First-principles data

Al2 S2 Se1 (space group No. 44), on the lattice of Ga2S2Se
functional: M06-SX
calculated direct band gap: 2.389 eV

Al2 B1 Ga1 P4 (space group No. 156)
functional: DD-r2SCANH
calculated direct band gap: 1.595 eV

Li1 N2 Ta1 (space group No. 122)
functional: r2SCAN
calculated direct band gap: 2.812 eV

Cd1 Cs1 Na1 S2 (space group No. 119)
functional: r2SCANh
calculated direct band gap: 2.799 eV

Bi1 S3 Sc1 (space group No. 161), +1.6% uniaxial strain along [1-100]
functional: r2SCANh
calculated direct band gap: 2.509 eV
strain energy Es: 1.209 meV atom⁻¹
σ_uniaxial (tensile > 0): 1.008 GPa

RbBrF6 (space group R-3m), +3% biaxial strain in the (10-10) plane
functional: TPSSh
calculated direct band gap: 5.027 eV

Ba4Ge3O10 (space group I4/mmm), +1.5% uniaxial strain along [110], other dimensions held
functional: LC-ωPBE
calculated direct band gap: 7.500 eV
strain energy Es: 2.824 meV atom⁻¹
σ_uniaxial (tensile > 0): 4.590 GPa

As4 Hg1 Sc4 Se1 (space group No. 160), +3% uniaxial strain along [11-20]
functional: PBEsol
calculated direct band gap: 1.249 eV

La1 Se2 Tl1 (space group No. 166)
functional: HSE06
calculated direct band gap: 2.757 eV

Ag1 Cu1 Se6 Sr2 Y2 (space group No. 38)
functional: r2SCAN0
calculated direct band gap: 3.231 eV

O7 Si2 Sn1 Ti1 (space group No. 5), on the lattice of SnZrSi2O7
functional: LC-ωPBE
calculated direct band gap: 7.958 eV

Cl4 Ga1 Se1 Ta1 (space group No. 5)
functional: HSE06
calculated direct band gap: 2.707 eV

As2 O1 S1 Se1 (space group No. 1), -1.6% biaxial strain in the (010) plane
functional: HSE06+D3(BJ)
calculated direct band gap: 1.476 eV
strain energy Es: 1.452 meV atom⁻¹
mean in-plane stress σ∥ (positive = tensile): -0.766 GPa

Mg2 Se1 Te3 Zn2 (space group No. 115)
functional: AM05
calculated direct band gap: 1.574 eV

Br2 Ga1 I1 (space group No. 12), at 4 GPa
functional: r2SCAN+D3(BJ)
calculated direct band gap: 3.148 eV

Si1 Te2 (space group No. 122), -0.8% uniaxial strain along [001]
functional: r2SCANh
calculated direct band gap: 2.280 eV

Ba1 F6 Si1 (space group No. 225), +4.5% biaxial strain in the (001) plane, other dimensions held
functional: HISS
calculated direct band gap: 9.653 eV

At3 Ca1 Na1 (space group No. 194), at 3 GPa
functional: WC
calculated direct band gap: 1.429 eV

scheelite ScVO4, +1.5% biaxial strain in the (001) plane
functional: HSE06
calculated direct band gap: 4.081 eV
strain energy Es: 4.808 meV atom⁻¹
mean in-plane stress σ∥ (positive = tensile): 4.760 GPa
experiment: unstrained ScVO4 (I41/amd): optical gap = 3.49 eV (77 K, lowest band of the luminescence excitation spectrum)

C2 K1 O2 (space group No. 12)
functional: AM05
calculated direct band gap: 2.664 eV

Al2 P4 Si1 Zn1 (space group No. 121), on the lattice of ZnGa2SiP4
functional: mTASK
calculated direct band gap: 2.546 eV

zinc-blende CdSe (space group F-43m), +1.2% biaxial strain in the (110) plane
functional: HSE06
calculated direct band gap: 1.406 eV
experiment: unstrained CdSe (zincblende, F-43m): band gap = 1.7 eV (300 K)

Ba1 O3 Ti1 (space group No. 148)
functional: HSE06
calculated direct band gap: 5.292 eV
experiment: Ba1 O3 Ti1 (tetragonal, P4mm): smallest direct gap = 3.05 eV (single crystal, 298 K, from k^2 extrapolation, optical absorption edge)

rocksalt GaN (space group No. 225), -3% biaxial strain in the (111) plane, other dimensions held
functional: DSH
calculated direct band gap: 5.101 eV
experiment: unstrained GaN (wurtzite, P63mc): band gap = 3.44 eV (300 K)

Mg1 N2 Zr1 (space group No. 141), -3% biaxial strain in the (001) plane, other dimensions held
functional: revM11
calculated direct band gap: 6.725 eV

Mg3 Se1 Te3 Zn1 (space group No. 8), -0.75% biaxial strain in the (100) plane
functional: HSE06
calculated direct band gap: 2.516 eV
strain energy Es: 0.845 meV atom⁻¹
mean in-plane stress σ∥ (positive = tensile): -0.594 GPa

Ga1 I4 Na1 Rb2 (space group No. 10), at 1 GPa
functional: B3LYP
calculated direct band gap: 4.329 eV

In1 Sc1 Te3 (space group No. 36)
functional: HSE06+D3(BJ)
calculated direct band gap: 1.127 eV
hole effective mass (harmonic mean over directions): 0.328 mₑ

C1 Ge2 Si5 (space group No. 121), +2.25% shear strain between [110] and [001]
functional: GW (G0W0@HSE06)
calculated direct band gap: 0.964 eV

chalcopyrite CuGaTe2 (space group I-42d)
functional: LDA
calculated direct band gap: 0.174 eV
experiment: band gap = 1.24 eV (300 K, p-type)

As1 Ba1 O8 P1 Zr1 (space group No. 8)
functional: DSH
calculated direct band gap: 8.251 eV

In2 O3 (space group No. 148), +1.5% shear strain between [11-20] and [1-100]
functional: DD-r2SCANH
calculated direct band gap: 3.701 eV
experiment: unstrained In2 O3 (bixbyite, Ia-3): band gap = 2.9 eV